Computed values

SbSiTe3 (R-3) was studied in r2SCAN, where its formation enthalpy equals -0.1 eV atom⁻¹.
MgZn2Se3 (Cc) was studied in G0W0 with the Wannier-Mott model (from r2SCAN) (remark: with the binding by the Wannier-Mott model), where its calculated optical gap E_opt from G_0W_0 plus the Bethe-Salpeter equation equals 3.15 eV and its G0W0-BSE energy of the first direct exciton equals 3.15 eV.
Within r2SCAN, Sm2Cu5Al5 (Pmmm) is found to have a theoretical density of 6.36 g/cm³, an E_hull (compound itself excluded from the hull) of -14 meV atom⁻¹ and a DOS(E_F) of 0.29 per eV per atom.
ordered Ta0.5Nb0.5O2 (C2/m) was studied in HSE06, where its magnetization M equals 0.0 μ_B/atom.
CuAlP2S6 (P21/c) was studied in r2SCAN, where its modulus of rigidity equals 18 GPa and its modulus of elasticity equals 46 GPa.
Within PBEsol, A15 Nb3Os (310) (Pm-3n) is found to have a γ_surf of 3.0 J/m^2.
Within HSE06, ordered CdSnAs1.5P0.5 (C2) is found to have a calculated energy band gap of 0.5 eV.
PbGeS2 (P21/c) was studied in HSE06, where its calculated energy band gap equals 1.8 eV.
Within r2SCAN, Y6Ir2O (C2/m) is found to have a mean atomic volume of 24 Å³ per atom.
Tutton salt Cs2Mg(SeO4)2·6H2O was studied in r2SCAN, where its mean atomic volume equals 12 Å³ per atom.
Within r2SCAN, cubic dititanium carbide (100) (remark: on (100), O next to Ti, H to C and Ti) is found to have a r2SCAN activation energy for dissociation of adsorbed H2O of 0.44 eV and an E_TS(H2O dissociation, r²SCAN) of -0.302 eV.
Within r2SCAN, TiV2C2 (Immm) is found to have a modulus of rigidity of 149 GPa and a modulus of elasticity of 363 GPa.
Li2Cu3Ga (02-21) (R-3m) was studied in r2SCAN, where its work function equals 3.9 eV.
CdZnGeS4 (I-4) was studied in HSE06, where its calculated direct gap E_g^dir equals 3.04 eV and its calculated band gap with SOC equals 3.01 eV.
Within r2SCAN, Re3Ni (Pm-3m) is found to have a mean atomic volume of 14 Å³ per atom.
Within r2SCAN, hcp titanium (10-11) is found to have a r²SCAN ΔE_ads(H) of -1.29 eV.
Within r2SCAN, TiSnO3 (110) (I4/m) is found to have a VBM depth below vacuum of 5.5 eV.
NaY(PO4)F (C2/m) was studied in an estimate of Ce³⁺'s light (r2SCAN+U ΔSCF and a learned potential's force constants, scaled to measurement), where its estimated photon energy of 5d → 4f emission from trivalent cerium equals 3.89 eV.
Sc3SiSe2 (C2/c) was studied in r2SCAN+rVV10, where its magnetization M equals 0.0 μ_B/atom.
TmCuW2O8 (P2/c) was studied in HSE06 (remark: 4f moments left out), where its magnetization M equals 0.0 μ_B/atom.
The (021) surface of NiPt3O6 (Cmmm) was studied in the study of adsorption in HSE06 (starting from r2SCAN's structures), where its ΔE_ads(H2O) at the HSE06 level equals -1.15 eV.
Within r2SCAN+rVV10, Tl2HfTe3 (P21/m) is found to have a mean atomic volume of 33 Å³ per atom.
Y2Rh2In (013) (Immm) was studied in r2SCAN, where its work function equals 3.5 eV.
Within HSE06, BaCu2GeSe4 (P3121) is found to have a calculated energy band gap of 1.6 eV. Experiment gives it a band gap of 1.88 eV (powder).